Formula  Space group  Method  Remark  Result  observed
CuRbS<sub>4</sub>Y<sub>2</sub>  Cmcm, No. 63  DFT-HSE06  -  theoretical minimum direct energy gap 2.12 eV; theoretical fundamental gap including spin–orbit effects 1.97 eV  -
ErMo<sub>4</sub>Na<sub>5</sub>O<sub>16</sub>  I4<sub>1</sub>/a, No. 88  DFT-HSE06  4f levels left out  theoretical minimum direct energy gap 5.32 eV  -
ILi<sub>4</sub>N  Pbcm, No. 57  DFT-HSE06  -  theoretical minimum direct energy gap 2.81 eV; theoretical fundamental gap including spin–orbit effects 2.81 eV; theoretical direct band gap with SOC 2.81 eV  -
Zn3Ta2O8  C2/c  GW (G0W0 from r2SCAN)  -  theoretical minimum direct energy gap 5.87 eV; Z<sub>VBM</sub> 0.77; Z<sub>CBM</sub> 0.83; theoretical fundamental gap including spin–orbit effects 5.81 eV; theoretical direct band gap with SOC 5.87 eV  band gap = 4.5 eV (powder, UV-Vis diffuse reflectance)
KS2  I-42d  DFT-HSE06  -  theoretical minimum direct energy gap 3.15 eV; theoretical fundamental gap including spin–orbit effects 3.11 eV  -
Cs<sub>2</sub>CuF<sub>12</sub>Fe<sub>3</sub>  P-1, No. 2  DFT-HSE06  -  theoretical minimum direct energy gap 1.23 eV  -
Ca<sub>3</sub>N<sub>6</sub>Nd<sub>2</sub>Pu  C2/m, No. 12  DFT-HSE06  4f levels left out  theoretical minimum direct energy gap 1.57 eV  -
LaO<sub>6</sub>Pu<sub>2</sub>  Immm, No. 71  DFT-HSE06  -  theoretical minimum direct energy gap 0.14 eV  -
Br<sub>4</sub>Na<sub>2</sub>NpO<sub>2</sub>  C2/m, No. 12  DFT-HSE06  -  theoretical minimum direct energy gap 2.64 eV  -
monoclinic Cr<sub>2</sub>K<sub>3</sub>NaO<sub>8</sub>  -  DFT-HSE06  -  theoretical minimum direct energy gap 4.48 eV; theoretical fundamental gap including spin–orbit effects 4.45 eV  -
EuIO<sub>3</sub>Te  P2<sub>1</sub>/c, No. 14  r2SCAN+rVV10  -  theoretical minimum direct energy gap 0.19 eV; theoretical fundamental gap including spin–orbit effects 0.10 eV  -
CsGeKS<sub>2</sub>Se  C2/m, No. 12  DFT-HSE06  -  theoretical minimum direct energy gap 3.14 eV; theoretical fundamental gap including spin–orbit effects 2.92 eV  -
Na2WO4  Fd-3m  DFT-HSE06  -  theoretical minimum direct energy gap 6.76 eV; theoretical fundamental gap including spin–orbit effects 6.75 eV; theoretical direct band gap with SOC 6.75 eV  -
ZnAl<sub>2</sub>S<sub>4</sub> (zinc thioaluminate)  I-4, No. 82  DFT-HSE06  -  theoretical minimum direct energy gap 4.33 eV; theoretical fundamental gap including spin–orbit effects 4.29 eV  ZnAl2S4 (Fd-3m): band gap = 3.5 eV (single crystal, 300 K, optical absorption edge)
angelellite (As<sub>2</sub>Fe<sub>4</sub>O<sub>11</sub>)  P-1, No. 2  DFT-HSE06  -  theoretical minimum direct energy gap 3.42 eV  -
SrTeO<sub>3</sub> (strontium tellurite)  C2, No. 5  DFT-HSE06  -  theoretical minimum direct energy gap 4.74 eV; theoretical fundamental gap including spin–orbit effects 4.70 eV; theoretical direct band gap with SOC 4.73 eV  -
Na2AmO3  C2/c  DFT-r2SCAN  -  theoretical minimum direct energy gap 0.49 eV; theoretical fundamental gap including spin–orbit effects 0.40 eV  -
Fe<sub>3</sub>(HPO<sub>4</sub>)<sub>4</sub>·4H<sub>2</sub>O  P2<sub>1</sub>/c, No. 14  DFT-HSE06  -  theoretical minimum direct energy gap 1.85 eV  -
Ba<sub>2</sub>Cu<sub>2</sub>F<sub>7</sub>  P-1, No. 2  DFT-HSE06  -  theoretical minimum direct energy gap 0.72 eV  -
Cl<sub>6</sub>CuInK  C2, No. 5  DFT-HSE06  -  theoretical minimum direct energy gap 3.08 eV  -
Sr<sub>4</sub>OCl<sub>6</sub> (strontium oxychloride)  P6<sub>3</sub>mc, No. 186  DFT-HSE06  -  theoretical minimum direct energy gap 6.27 eV; theoretical fundamental gap including spin–orbit effects 6.17 eV  -
IrK<sub>3</sub>Rh<sub>2</sub>Se<sub>6</sub>  C2/m, No. 12  DFT-HSE06  -  theoretical minimum direct energy gap 1.96 eV; theoretical fundamental gap including spin–orbit effects 1.71 eV; theoretical direct band gap with SOC 1.87 eV  -
Rb<sub>2</sub>S<sub>2</sub>SeTi  P-1, No. 2  DFT-HSE06  -  theoretical minimum direct energy gap 2.38 eV; theoretical fundamental gap including spin–orbit effects 2.34 eV  -
Br<sub>8</sub>Ca<sub>3</sub>Pu  R-3m, No. 166  DFT-HSE06  -  theoretical minimum direct energy gap 1.64 eV  -